At the GW (G0W0@HSE06) level, Ba3Al4O9 (barium aluminum oxide) (R-3m, #166) shows a computed minimum direct band gap of 6.261 eV.
According to HSE06, LiO (P-6m2) (+4.5% shear strain between [0001] and [11-20]) has a computed minimum direct band gap of 4.659 eV, an E_strained − E_unstrained of 0.519 meV/atom and a shear stress of 0.425 GPa. Measurements on unstrained LiO (P63/mmc) find an optical gap of 3.0 eV (powder, 295 K, UV/Vis diffuse reflectance).
At the LDA level, Ba2CN2I2 (C2/m) shows a computed minimum direct band gap of 3.587 eV.
At the SCAN level, NaBeAs (sodium beryllium arsenide) (P-6m2, #187) shows a computed minimum direct band gap of 1.762 eV.
At the LDA level, Rb2CsTcO4 (rubidium cesium technetium oxide) (I-4, #82) shows a computed minimum direct band gap of 1.194 eV.
At the PBEsol level, Li3PSe4 (P-43m) (on the lattice of Li3PS4) shows a computed minimum direct band gap of 1.843 eV.
According to r2SCAN, LiHfRhGe (lithium hafnium rhodium germanide) (F-43m, #216) has a computed minimum direct band gap of 2.153 eV.
At the PBEsol level, Sc2ZnGeO6 (R3) (+5.4% shear strain between [11-20] and [1-100]) shows a computed minimum direct band gap of 3.402 eV.
At the HISS+SOC level, LiAg3I4 (I-42m) (+3% biaxial strain in the (001) plane) shows a computed minimum direct band gap of 3.153 eV.
According to GAM, SnGeSi4 (I-4m2, #119) has a computed minimum direct band gap of 0.489 eV.
According to r2SCANh, CdBeSe2 (cadmium beryllium selenide) (I-42d, #122) (on the lattice of MgBeSe2) has a computed minimum direct band gap of 3.075 eV.
At the HSE06 level, Ag2HgGeS4 (I-4, #82) shows a computed minimum direct band gap of 1.576 eV.
According to PBEsol, In4AlPAs4 (Imm2, #44) (at 3 GPa) has a computed minimum direct band gap of 0.404 eV.
According to DD-r2SCANH, rhombohedral Al4C3 (-4.5% uniaxial strain along [1-100]) has a computed minimum direct band gap of 2.988 eV.
At the HSE06 level, zinc-blende CdSe (-1.5% biaxial strain in the (111) plane) shows a computed minimum direct band gap of 1.493 eV. As measured, unstrained CdSe (sphalerite, F-43m) has a band gap of 1.7 eV (300 K, direct).
At the MVS level, ordered Mg0.5Cd0.5Te (P-4m2, #115) shows a computed minimum direct band gap of 2.946 eV.